Within r2SCAN, ZrCoP2 (P4/nmm, tetragonal) (remark: the magnetic order is undecided) is found to have a largest atomic moment of 0.82 μB, a magnetisation of 0.18 T, a size of the spin polarisation at Fermi level of 29 % and a lead of parallel spins over the best other order of 2 meV per magnetic atom.
Within r2SCAN+rVV10, BaCl3 (P6_3/mmc, hexagonal) (remark: the magnetic order is undecided) is found to have a largest atomic moment of 0.33 μB, a magnetisation of 0.11 T, a size of the spin polarisation at Fermi level of 100 % and a lead of parallel spins over the best other order of 0.0 meV per magnetic atom.
EuS2 (P2_1/c, monoclinic) was studied in r2SCAN, where its largest atomic moment equals 6.44 μB, its magnetisation equals 1.10 T, its size of the spin polarisation at Fermi level equals 85 % and its lead of parallel spins over the best other order equals 12 meV per magnetic atom.
La2MnRhO6 (C2/m, monoclinic) was studied in r2SCAN, where its largest atomic moment equals 3.18 μB, its magnetisation equals 0.00 T and its lead of parallel spins over the best other order equals -4 meV per magnetic atom. Experiment gives LaRh0.5Mn0.5O3 (perovskite, partially B-site disordered, Pnma) a saturation moment per atom of 0.34 μB (film, 10 K, SQUID magnetometry).
Within r2SCAN+U, CuFe3O6 (C2/m, monoclinic) is found to have a largest atomic moment of 3.93 μB, a magnetisation of 1.41 T, a size of the spin polarisation at Fermi level of 100 % and a lead of parallel spins over the best other order of 21 meV per magnetic atom.
Within r2SCAN+U+rVV10, Rb2AgMnCl6 (Fm-3m) is found to have a largest atomic moment of 4.14 μB, a magnetisation of 0.18 T, a size of the spin polarisation at Fermi level of 100 % and a lead of parallel spins over the best other order of 91 meV per magnetic atom.
Within r2SCAN+rVV10, Ta2Si2N5 (P-6m2) is found to have a largest atomic moment of 0.11 μB, a magnetisation of 0.09 T, a size of the spin polarisation at Fermi level of 75 % and a lead of parallel spins over the best other order of 26 meV per magnetic atom.
Within PBE, ScVPt (F-43m, cubic) is found to have a largest atomic moment of 2.01 μB, a magnetisation of 0.00 T, a size of the spin polarisation at Fermi level of 0.0 % and a lead of parallel spins over the best other order of -182 meV per magnetic atom.
KCuMnSe2 (I-4m2, tetragonal) was studied in r2SCAN+rVV10, where its largest atomic moment equals 4.06 μB, its magnetisation equals 0.00 T and its lead of parallel spins over the best other order equals -138 meV per magnetic atom.
Within HSE06, Cr2O3 (Ia-3, cubic) is found to have a largest atomic moment of 2.46 μB, a magnetisation of 0.18 T and a lead of parallel spins over the best other order of -6 meV per magnetic atom. As measured, Cr2O3 (R-3c) has an ordered moment of 2.76 μB (for Cr, extrapolated to 0 K).
CrCuB (Cmcm, orthorhombic) was studied in r2SCAN, where its largest atomic moment equals 1.54 μB, its magnetisation equals 0.67 T, its size of the spin polarisation at Fermi level equals 7 % and its lead of parallel spins over the best other order equals 50 meV per magnetic atom.
CoNiBe2 (Pmc21) was studied in r2SCAN, where its largest atomic moment equals 1.46 μB, its magnetisation equals 0.00 T, its size of the spin polarisation at Fermi level equals 0.0 % and its lead of parallel spins over the best other order equals -41 meV per magnetic atom.
Ba2YCu3O7 (Pmmm) was studied in r2SCAN, where its largest atomic moment equals 0.40 μB, its magnetisation equals 0.00 T, its size of the spin polarisation at Fermi level equals 0.0 % and its lead of parallel spins over the best other order equals -26 meV per magnetic atom.
NiCrO4 (Cmcm, orthorhombic) was studied in r2SCAN+rVV10, where its largest atomic moment equals 1.56 μB, its magnetisation equals 0.00 T and its lead of parallel spins over the best other order equals -16 meV per magnetic atom.
ZrCoSn (P-62m, hexagonal) was studied in r2SCAN, where its largest atomic moment equals 1.33 μB, its magnetisation equals 0.00 T, its size of the spin polarisation at Fermi level equals 0.0 % and its lead of parallel spins over the best other order equals -90 meV per magnetic atom.
Cr2SeCl2 (P6_3/mmc, hexagonal) was studied in r2SCAN+rVV10 (remark: the magnetic order is undecided), where its largest atomic moment equals 3.58 μB, its magnetisation equals 0.90 T, its size of the spin polarisation at Fermi level equals 100 % and its lead of parallel spins over the best other order equals 2 meV per magnetic atom.